Computed values

Calculations on Ca in 700 nm of Ga15In21N36, doped to 1e17 cm⁻³ with VASP (PBE+U) yield a trap energy E<sub>T</sub> − E<sub>V</sub> of 0.4412 eV, a log10 of the trap-assisted (SRH) recombination lifetime of -8.51 s, a voltage under open-circuit conditions of 0.953 V, a PV efficiency of 7.76 % and a log10 of the dark current density of -16.4 A/cm².

With PBE, we obtain for L10 MnNi (P4/mmm) a maximum local magnetic moment of 3.08 μ_B, a spontaneous magnetization of 0.00 T, a magnitude of the spin polarisation P at the Fermi energy of 0.0 % and an energy advantage of parallel spin alignment over the best alternative arrangement of -281 meV per magnetic atom.

With r2SCAN+rVV10, we obtain for a neutral Cl vacancy in Tl3InCl4 (Im-3m) (Cl-rich) a formation enthalpy of 3.35 eV.

Calculations on the 4H polytype of SiC containing 10^20.7 Al dopant atoms/cm³ after 2000 °C growth in a 10^−1 bar hydrogen ambient with anion share 1 followed by annealing at 1200 °C with VASP (PBEsol with hybrid band edges) (remark: hydrogen from H2 or its compound with the anion, whichever gives it the lower chemical potential) yield a log10 of the hole concentration in cm⁻³ of 18.29, a thermal ionisation energy of the acceptor of 0.354 eV, a log10(compensating charge concentration [cm^-3]) of 19.3 and a solute supersaturation Δμ of 0.431 eV.

With HSE06, with the vacuum from r2SCAN+rVV10, we obtain for the (0001) face of B1 Br1 O3 Pb2 (P321) an ionization energy (HSE06) of 7.01 eV and an electron affinity (EA) from the HSE06 hybrid functional of 2.75 eV.

Calculations on MgMoO<sub>4</sub>·H<sub>2</sub>O (Fddd) with r2SCAN yield a V/N of 16.1 A^3/atom. In experiments on MgMoH2O5 (P-1), the volume is 11.79 Å³/atom (diffraction).

With PBE, we obtain for 2 nm thick TiN with S-decorated Σ5(210) grain boundaries an E<sub>sol</sub>(Cu) of 1.51 eV, a copper migration energy of 1.02 eV and a grain-boundary energy γ<sub>GB</sub> of -0.440 J/m2.

With HSE06, we obtain for BaSe<sub>2</sub> (barium diselenide) (C2/c) a computed smallest valence-to-conduction band separation at the same k-point of 1.72 eV.